First-principles data

PET-MAD-S 1.6+D3(BJ) (machine-learned potential) predicts that In2GaAl3N6 (space group Cm) has a bulk modulus B_0 of 186 GPa.

GFN1-xTB (tight binding) gives ordered Si0.5Ge0.5 (space group P3m1) (+1.5% uniaxial strain along [0001], other dimensions held) an energy relative to the unstrained structure of 2.390 meV atom⁻¹ and a uniaxial stress (tension positive) of 2.155 GPa.

PBEsol predicts that KLaTi2O6 (space group P4/mmm) has a ΔE relative to the Amm2 configuration of 20.01 meV atom⁻¹.

PBE+D4 gives indium monotelluride (InTe) (space group R3m) (remark: without LO-TO splitting) a highest Γ-point phonon frequency of 205 cm⁻¹.

PBE+D3(BJ) gives zirconium ditelluride (ZrTe2) (space group P-3m1) (+2% biaxial strain in the (0001) plane) (remark: without LO-TO splitting) a highest Γ-point phonon frequency of 217 cm⁻¹.

SevenNet-0 (machine-learned potential) predicts that EuCa (space group P4/mmm) (remark: not the ground state) has a formation energy of -0.01 eV per atom.

PBE predicts that Si3Ge2Sn (space group P3m1) (+0.75% uniaxial strain along [1-100]) has an energy relative to the unstrained structure of 0.346 meV atom⁻¹ and a uniaxial stress (tension positive) of 0.730 GPa.

revPBE+D3(BJ) gives ordered Mg0.5Zn0.5Te (space group P-4m2) an atomic volume of 30.0 Å^3/atom.

PBE gives AuInPtSn (space group F-43m) an average DOS within approximately ±0.2 eV of the Fermi level of 0.511 states/eV per atom and an average v_F of 8.585 10⁵ m/s.

PBEsol predicts that CdCo2SnO6 (space group R3) has an electron effective mass of 2.42 m_e.

MACE-MPA-0 (machine-learned potential) predicts that ordered Mg0.5Cd0.25Zn0.25O (space group P3m1) has a formation energy of -2.04 eV per atom.

PBE predicts that a 2D form of tin monoxide (SnO) has a calculated E_gap of 3.07 eV.

revTPSS gives Na2FeO3 (space group Cmc21) (+1% biaxial strain in the (001) plane) a direction-averaged hole mass m_h (harmonic mean) of 1.873 m_e and a largest local magnetic moment (spin contribution) of 2.748 μB.

PBE predicts that CuPt-ordered InAs0.5Sb0.5 (space group R3m) has a cell parameter a of 4.521 Å, a lattice parameter c of 22.17 Å, a mass per unit volume of 5.411 g/cm³ and an average nearest-neighbor distance of 2.722 Å.

r2SCAN gives niobium-tin (Nb3Sn) (space group Pm-3m) an atomic volume of 18.7 Å^3/atom. In the lab, Nb3Sn (Pm-3n) shows a volume of 18.33 Å³/atom (diffraction).

PBEsol gives yttrium scandate (YScO3) (space group R-3c) (at 3 GPa) an atomic volume of 12.0 Å^3/atom.

PBE predicts that SrCa2Fe6As6 (space group C2/m) has a largest local magnetic moment (spin contribution) of 0.000 μB.

r2SCAN predicts that In3GaN3As (space group P3m1) (remark: doubtful: the cell is unstable against strain in DFT) has an elastic constant C44 of 33.54 GPa, a ν (Hill average) of 0.322, a Vickers hardness H_V from an empirical formula of 6.628 GPa, a longitudinal acoustic velocity (polycrystalline average) of 5.098 km/s, a transverse wave speed c_T in a polycrystalline solid of 2.611 km/s and a Θ_D (elastic) of 337.9 K.

PBE+D3(BJ) predicts that K2SrH2Br2 (space group P4/mmm) (at 8 GPa) has an atomic volume of 23.3 Å^3/atom.

PBEsol predicts that ordered In0.5Ga0.5Se0.5Te0.5 (space group Fmmm) (+0.75% uniaxial strain along [010]) has a calculated E_gap of 0.00 eV.

PBEsol gives ordered GaP0.5As0.5 (space group P3m1) a bulk modulus B_0 of 77 GPa.

PBE gives cubic barium bismuthate (space group Fm-3m) an average DOS within approximately ±0.2 eV of the Fermi level of 0.110 states/eV per atom.

PBEsol gives FeCoGa2 (space group P4/mmm) a cell parameter a of 2.845 Å, a lattice parameter c of 5.690 Å, a mass per unit volume of 9.166 g/cm³, an average nearest-neighbor distance of 2.462 Å, a minimum distance from Fe to its nearest neighbors of 2.461 Å and a longest Fe–neighbour distance in the first coordination sphere of 2.461 Å.

LDA predicts that ZnCdAl4O8 (space group F-43m) (remark: doubtful: it includes the strain energy of another functional's geometry) has a formation energy of -2.95 eV per atom.